Simulation summary

Crystal & Space group & System & Functional & Remark & Maximum zone-center phonon frequency (no LO-TO splitting) [cm-1] & experiment \\
\hline
3C-silicon carbide & No. 216 & +3% [110] uniaxial strain, lateral dimensions fixed & PBE & without LO-TO splitting & 769 & unstrained SiC (3C (zinc blende), F-43m): highest zone-centre phonon 797.5 cm⁻¹ (292 K, FTIR reflectance) \\
AuAgCu2 & No. 123 & - & PBE & doubtful: it relaxed to a cell whose proportions differ from the given one's by over 8%; without LO-TO splitting & 214 & - \\
CaMgNH & No. 119 & - & PET-MAD-S 1.6 (machine-learned potential) & without LO-TO splitting & 1039 & - \\
open-framework silicon (Si24) & - & - & PBE & without LO-TO splitting & 518 & Si (diamond cubic, Fd-3m): highest zone-centre phonon 520 cm⁻¹ (single crystal, micro-Raman) \\
ZrSi7C8 & No. 156 & - & PET-OMat-S (machine-learned potential) & without LO-TO splitting & 889 & - \\
Sc2GaN3 & No. 71 & +3.6% [100] uniaxial strain, lateral dimensions fixed & PET-OMat-S (machine-learned potential) & without LO-TO splitting & 556 & - \\
ZrCo6Si6 & P6/mmm & - & MACE-MPA-0 (machine-learned potential) & without LO-TO splitting & 418 & - \\
Mo2SSe2Te & No. 156 & under 2 GPa & PET-OMAD-S+D3(BJ) (machine-learned potential) & without LO-TO splitting & 428 & - \\
Sr2Ca2As2O & Imm2 & - & PBEsol & without LO-TO splitting & 406 & - \\
GaVO4 & Cmmm & - & PET-OMat-S (machine-learned potential) & without LO-TO splitting & 767 & - \\
SrNb3O6 & R3m & - & MACE-MPA-0 (machine-learned potential) & without LO-TO splitting & 450 & - \\
CaPbC2O6 & No. 148 & - & MACE-MPA-0 (machine-learned potential) & without LO-TO splitting & 1392 & - \\
HfZrNb4N6 & No. 12 & - & PET-OMat-S (machine-learned potential) & without LO-TO splitting & 609 & - \\
TiCu & No. 187 & - & EAM (force field) & doubtful: it relaxed to a cell whose proportions differ from the given one's by over 8%; without LO-TO splitting & 282 & - \\
InAlPAs & No. 160 & in the InGaPAs lattice & SevenNet-l3i5 (machine-learned potential) & without LO-TO splitting & 349 & - \\
SrPbZr2O6 & No. 25 & - & SevenNet-l3i5 (machine-learned potential) & without LO-TO splitting & 705 & - \\
La2FeSiO6 & P-1 & - & SevenNet-l3i5 (machine-learned potential) & not the ground state; without LO-TO splitting & 735 & - \\
In4Se3S & P3m1 & - & PET-MAD-S 1.6+D3(BJ) (machine-learned potential) & without LO-TO splitting & 273 & - \\
MoSeTe & No. 186 & +0.8% isotropic strain within the (0001) plane & PBE+D3(BJ) & without LO-TO splitting & 320 & - \\
CdSnS2 & No. 123 & - & PBEsol & without LO-TO splitting & 199 & - \\
FeNi & No. 123 & in the FePd lattice & PBE & without LO-TO splitting & 175 & - \\
Sn2GeSi & P-4m2 & - & vdW-DF2 & without LO-TO splitting & 287 & - \\
rock-salt InAs & Fm-3m & - & rSCAN & without LO-TO splitting & 113 & InAs (zincblende, F-43m): highest zone-centre phonon 217.4 cm⁻¹ (300 K, polarized micro-Raman) \\
sinoite (disilicon dinitride oxide) & - & uniaxial strain ε = -1% along [100] & PBE & without LO-TO splitting & 1056 & - \\
MgHgO2 & P3m1 & - & MACE-MPA-0 (machine-learned potential) & without LO-TO splitting & 536 & - \\
β-molybdenum digermanide & No. 139 & +1% isotropic strain within the (001) plane & PW91 & without LO-TO splitting & 255 & - \\
B4 magnesium oxide & - & +2.25% isotropic strain within the (0001) plane & PBE & without LO-TO splitting & 510 & unstrained MgO (rocksalt, Fm-3m): highest zone-centre phonon 396.5 cm⁻¹ (single crystal, 295 K, infrared reflectance) \\
In2AlN3 & No. 164 & - & PBEsol & without LO-TO splitting & 604 & - \\
ZnAg6Cl8 & No. 225 & - & PET-OMat-S (machine-learned potential) & without LO-TO splitting & 208 & - \\
Nd2S2Te & No. 164 & - & SevenNet-0 (machine-learned potential) & without LO-TO splitting & 221 & - \\
CuPt-ordered InGaSb2 & No. 160 & uniaxial strain ε = -1% along [11-20] & PET-OMat-S (machine-learned potential) & without LO-TO splitting & 194 & - \\
LaScO3 & P3m1 & on the lattice of LaYO3 & PBEsol & without LO-TO splitting & 580 & - \\